In the lab, HfSiO4 (I41/amd) shows a volume of 10.73 Å³/atom (diffraction). PBE predicts that hafnon (hafnium(IV) silicate) has a V/N of 10.9 Å3/atom.
Experimentally, GaInO3 (P63/mmc) has a volume of 11.42 Å³/atom (diffraction). r²SCAN+D3(BJ) predicts that GaInO3 (R-3) has a V/N of 11.0 Å3/atom.
PBE gives C2HfSi (P3m1, No. 156) a V/N of 13.3 Å3/atom.
Experiment gives PbF2 (Pnma) a volume of 16.01 Å³/atom (diffraction). PBEsol gives cotunnite-type plumbous fluoride a V/N of 15.7 Å3/atom.
PET-MAD-S 1.6+D3(BJ) (machine-learned potential) gives Al2AsP (P-4m2) a V/N of 21.4 Å3/atom.
PET-MAD-S 1.6 (machine-learned potential) gives SSeTa4 (P4mm, No. 99) a V/N of 18.4 Å3/atom.
PBEsol predicts that BaO4Sr (Pmn21, No. 31) has a V/N of 19.0 Å3/atom.
PET-OMat-S (machine-learned potential) gives AlGaS3 (R3c, No. 161) a V/N of 18.1 Å3/atom.
PBEsol gives CdMg2O2Te2Zn (Pm, No. 6) a V/N of 19.6 Å3/atom.
SevenNet-0 (machine-learned potential) predicts that O4TaTi (P21/c, No. 14) has a V/N of 11.5 Å3/atom.
PET-OMat-S (machine-learned potential) gives GaInTe5 (I-4, No. 82) a V/N of 35.7 Å3/atom.
PBE+D3(BJ) gives Br3Cl3KRbSe (R3m, No. 160) a V/N of 29.8 Å3/atom.